Simulation summary

cubic SrZrO₃ [Pm-3m, cubic]; AM05; volume per atom: 14.2 Å3/atom [experiment: SrZrO3 (Pnma): volume 13.79 Å³/atom (diffraction)]
tetragonal Hf1 Mo2 Si2 [I4/mmm, tetragonal], on the lattice of HfNi2Si2; PBE; (ρλ)_c: 9.527 10⁻¹⁶ Ω m²
trigonal Al1 In2 N1 Sb2 [P3m1, trigonal]; MACE-MPA-0 (machine-learned potential); volume per atom: 26.6 Å3/atom
orthorhombic Bi4 Br1 Cl3 O4 [Amm2, orthorhombic]; vdW-DF2; CBM effective mass: 0.39 m0
BiCl3 [Pm-3m]; PBEsol; calculated bandgap: 1.05 eV
tetragonal Bi1 O3 Sc1 [P4mm, tetragonal], at 16 GPa; PBEsol (remark: without LO-TO splitting); highest optical phonon frequency at Γ: 736 cm⁻¹
MoCrS4 [P-6m2], +1.2% biaxial strain in the (0001) plane; PBE+D3(BJ); out-of-plane strain ε_⊥ for the (0001) orientation: -0.424 %
cubic Ni1 Si2 [Fm-3m, cubic], -0.8% biaxial strain in the (110) plane; PBEsol; volume per atom: 13.0 Å3/atom [experiment: unstrained Ni1 Si2 (Fm-3m): volume 13.17 Å³/atom (diffraction)]
rutile GeO₂ [P4₂/mnm, tetragonal], +2.4% biaxial strain in the (001) plane; rigid-ion Morse (force field); wavenumber of the lowest-lying optical phonon at the Brillouin zone centre (negative if imaginary): 220.1 cm⁻¹
rhombohedral F2 H2 In1 Li1 [R3m, rhombohedral], at 8 GPa; PET-OMat-S (machine-learned potential); volume per atom: 10.0 Å3/atom
monoclinic ordered Si₀.₅Ge₀.₃₇₅Sn₀.₁₂₅ [Pm, monoclinic], +1.5% biaxial strain in the (100) plane; GFN1-xTB (tight binding); E_strained − E_unstrained: 5.035 meV per atom; average in-plane normal stress (+ tensile, − compressive): 2.221 GPa
InGa4P3As2 [R3m]; PBEsol; ΔH_f: -0.31 eV/atom
orthorhombic Br1 P1 Si1 [Ima2, orthorhombic], +3% uniaxial strain along [001]; GW (G0W0@PBEsol); calculated minimum vertical band gap: 2.216 eV
orthorhombic Cd2 Cl3 Hg2 I5 [Pmm2, orthorhombic], +3% biaxial strain in the (001) plane; rSCAN; CBM effective mass: 0.27 m0
rhombohedral C2 Si1 Ti1 [R3m, rhombohedral], +2% biaxial strain in the (0001) plane, other dimensions held; PET-MAD-S 1.6+D3(BJ) (machine-learned potential); E_strained − E_unstrained: 12.71 meV per atom; average in-plane normal stress (+ tensile, − compressive): 8.361 GPa
cubic perovskite SrTiO₃; PBE; volume per atom: 12.2 Å3/atom [experiment: volume 11.85 Å³/atom (diffraction)]
monoclinic C2 Ge8 Si1 Sn1 [Cm, monoclinic], -1.6% biaxial strain in the (010) plane; PET-MAD-S 1.6 (machine-learned potential); volume per atom: 19.0 Å3/atom
rhombohedral Al1 Fe1 La2 O6 [R-3, rhombohedral], +3% biaxial strain in the (0001) plane, other dimensions held; PBEsol; mean nearest-neighbour distance: 2.038 Å; shortest La–X distance (X in the first shell): 2.472 Å; distance from lanthanum to the furthest atom in its first coordination sphere: 3.053 Å
rhombohedral Li2 Nb1 O6 V1 [R3, rhombohedral]; r2SCAN; harmonic mean of the directional hole effective masses: 2.057 m0
orthorhombic O5 Ta2 [Cmmm, orthorhombic], +1.5% uniaxial strain along [100]; PW91; harmonic mean of the directional hole effective masses: 2.243 m0
RuNiSi [F-43m]; SevenNet-l3i5 (machine-learned potential); Hill shear modulus: 10.84 GPa; VRH Young's modulus: 32.17 GPa; c11: 346.4 GPa; c12: 311.2 GPa; c44: 7.75 GPa
rhombohedral Bi1 La1 O3 [R3c, rhombohedral], -1% uniaxial strain along [0001]; PBEsol; volume per atom: 16.5 Å3/atom
monoclinic Hf1 O4 W1 [Pc, monoclinic], +0.5% biaxial strain in the (001) plane; MACE-MPA-0 (machine-learned potential); volume per atom: 11.8 Å3/atom
monoclinic ordered Hf₀.₂₅Ti₀.₇₅O₂ [C2/m, monoclinic], -0.75% uniaxial strain along [001]; WC; harmonic mean of the directional hole effective masses: 2.669 m0